{"formula": "KLiNb2O6", "sg": "R3m", "xc": "LAK", "remark": "doubtful: it includes the strain energy of another functional's geometry", "E_form [eV atom⁻¹]": -2.4}
{"formula": "Cd2Sn2Se3S", "sg": "I4/mmm", "case": "under 1 GPa", "xc": "DFT (LDA)", "atomic volume [Å3/atom]": 23}
{"formula": "VTa2C3", "sg": "P-3m1", "xc": "MACE-MPA-0 (machine-learned potential)", "E_form [eV atom⁻¹]": -0.5}
{"formula": "HgBa2CoO4", "sg": "P4/mmm", "xc": "MACE-MPA-0 (machine-learned potential)", "remark": "without LO-TO splitting", "ω_max(Γ) [1/cm]": 549}
{"formula": "BaSrZrTiO6", "sg": "F-43m", "case": "(001) in-plane biaxial strain of +2%", "xc": "B3LYP", "calculated E_gap [eV]": 4.1}
{"formula": "Cs2ClBr", "sg": "P4mm", "xc": "PBE0@PBE", "calculated lowest direct bandgap [eV]": 6.341}
{"formula": "SnGeSb4Te8", "case": "sheet, uniaxial strain ε_xx = +2%, x ∥ shortest lattice vector", "xc": "rev-vdW-DF2", "m_e* [m0]": 0.11}
{"formula": "Fe3Ag2Co3Ga2", "sg": "P4mm", "xc": "MACE-MPA-0 (machine-learned potential)", "elastic stiffness coefficient c44 [GPa]": 43.50}
{"formula": "anti-Ruddlesden-Popper Ba4Sb2O", "case": "uniaxially strained by -3% along [110]", "xc": "MACE-MPA-0 (machine-learned potential)", "strain energy [meV/atom]": 5.950, "σ_uniaxial (tensile > 0) [GPa]": -1.754}
{"formula": "WMo", "sg": "Cmme", "case": "(010) in-plane biaxial strain of -1%", "xc": "MACE-MPA-0 (machine-learned potential)", "atomic volume [Å3/atom]": 16}
{"formula": "NaNbO3", "sg": "R3m", "case": "shear strain of +6.75% between the [1-100] and [11-20] directions", "xc": "HSE06@PBE", "remark": "doubtful: the cells may differ in a second way, such as a distortion that only some of them made, so their differences needn't come from the stated change", "calculated lowest direct bandgap [eV]": 4.799, "lab value": "unstrained NaNbO3 (Pbcm): smallest direct gap 4.45 eV (295 K, spectroscopic ellipsometry)"}
{"formula": "Bi3AsO7", "sg": "P-1", "case": "(001) in-plane biaxial strain of -0.5%", "xc": "DFT-PBE", "atomic volume [Å3/atom]": 15}
{"formula": "NbW2S6", "case": "sheet", "xc": "MS2", "calculated E_gap [eV]": 0.0}
{"formula": "Li2BiVO6", "sg": "P4/m", "xc": "MACE-MPA-0 (machine-learned potential)", "lowest ω_opt(Γ) (< 0 if imaginary) [1/cm]": -469.7}
{"formula": "WS2", "sg": "P6_3/mmc", "case": "(0001) in-plane biaxial strain of +1.2%", "xc": "MS2", "m_h* (harmonic average over directions) [m0]": 0.578, "lab value": "WS2 (single layer, P63/mmc): hole mass 0.4 m_e (monolayer, film, 110 K, ARPES)"}
{"formula": "AgCu5Sn2", "sg": "Pm", "case": "+0.5% biaxial strain in the (001) plane", "xc": "DFT (LDA)", "maximum distance from Sn to its first-shell neighbors [Å]": 2.940, "out-of-plane strain normal to (001) [%]": -0.650}
{"formula": "Na3GdBr6", "sg": "R3", "case": "+1.5% uniaxial strain along [0001]", "xc": "HSEsol", "calculated E_gap [eV]": 5.4}
{"formula": "Sc3Al2InN6", "sg": "C2/m", "xc": "DFT (LDA)", "remark": "doubtful: it includes the strain energy of another functional's geometry", "E_form [eV atom⁻¹]": -1.6}
{"formula": "Hg3BN3", "sg": "P4/mmm", "xc": "DFT-PBEsol", "E_form [eV atom⁻¹]": 0.7}
{"formula": "ScMg2TaS6", "sg": "Fm-3m", "xc": "PET-OMat-S (machine-learned potential)", "E_form [eV atom⁻¹]": -0.7}
{"formula": "YNbO4", "sg": "I4_1/a", "case": "constrained to the YVO4 lattice", "xc": "hybrid DFT (HSE06)", "calculated E_gap [eV]": 5.5, "lab value": "unstrained YNbO4 (C2/c): optical gap 4.4 eV (luminescence excitation spectrum)"}
{"formula": "InAl7N8", "sg": "Cm", "case": "+0.8% uniaxial strain along [100]", "xc": "DFT-PBEsol", "atomic volume [Å3/atom]": 11}
{"formula": "wurtzite ZnS", "sg": "P63mc", "xc": "DFT-PBE", "compression modulus [GPa]": 69, "lab value": "bulk modulus 76 GPa (single crystal)"}
{"formula": "WO3", "sg": "Pm-3m", "case": "uniaxially strained by -0.5% along [110]", "xc": "DFT-PBEsol", "calculated E_gap [eV]": 0.5, "lab value": "WO3 (P21/c): band gap 2.8 eV (n-type)"}
{"formula": "Si3As4", "sg": "P6_3/m", "xc": "PW91", "atomic volume [Å3/atom]": 26}
{"formula": "In4P3As", "sg": "P3m1", "xc": "DFT-PBEsol", "VRH shear modulus G [GPa]": 30.21, "E_Hill [GPa]": 78.22, "elastic stiffness coefficient c11 [GPa]": 107.5, "elastic stiffness coefficient c12 [GPa]": 46.90, "elastic stiffness coefficient c13 [GPa]": 34.63}
{"formula": "WRu3O8", "sg": "Pmmm", "case": "+0.5% biaxial strain in the (001) plane", "xc": "DFT-PBEsol", "atomic volume [Å3/atom]": 11}
{"formula": "Zn2SnGeO6", "sg": "R3", "case": "+2% biaxial strain in the (0001) plane", "xc": "DFT-PBE", "lattice constant a [Å]": 5.319, "lattice parameter c [Å]": 13.90, "crystal density [g cm⁻³]": 6.117, "mean nearest-neighbor separation [Å]": 1.989, "distance from zinc to the closest atom in its first coordination shell [Å]": 2.019, "maximum distance from Zn to its first-shell neighbors [Å]": 2.299}
{"formula": "SrCd2As2", "sg": "P-3m1", "case": "constrained to the SrCu2As2 lattice", "xc": "hybrid DFT (HSE06)", "calculated lowest direct bandgap [eV]": 0.957}
{"formula": "tetragonal SrTiO3", "sg": "I4/mcm", "case": "+1.5% shear strain between [110] and [001]", "xc": "rigid-ion Morse (force field)", "remark": "doubtful", "strain energy [meV/atom]": 1.067, "shear stress component [GPa]": 1.890}
{"formula": "MgSc2GeO6", "sg": "P2_1/c", "case": "under 15 GPa", "xc": "r²SCAN+D3(BJ)", "m_e* [m0]": 1.97}
{"formula": "tetragonal LaOBiS2", "case": "+1.5% strain along [110], no Poisson relaxation", "xc": "PET-MAD-S 1.6+D3(BJ) (machine-learned potential)", "lowest ω_opt(Γ) (< 0 if imaginary) [1/cm]": -56.98}